With DFT (r2SCAN), we obtain for AlB4Y (Pbam) a volume of 10.2 Å3/atom.
With r2SCAN+rVV10, we obtain for F7GeLiMn (C2) a volume of 12.0 Å3/atom.
Calculations on Cl6CrCuRb2 (P-3m1) with r2SCAN+U yield a volume of 25.2 Å3/atom.
With DFT (r2SCAN), we obtain for GeNa2Ni (Cmcm) a volume of 20.8 Å3/atom.
With r2SCAN+U, we obtain for C2CuMnO6 (P-1) a volume of 9.8 Å3/atom.
Calculations on kalsilite (KAlSiO4) (P63) with DFT (r2SCAN) yield a volume of 14.4 Å3/atom. Experimentally, KAlSiO4 (P63) has a volume of 14.32 Å³/atom (diffraction).
With DFT (PBEsol), we obtain for Li2NdTe2 (P-3m1) a volume of 25.6 Å3/atom.
Calculations on FGaMn2Na2O4 (R-3m) with r2SCAN+U yield a volume of 11.6 Å3/atom.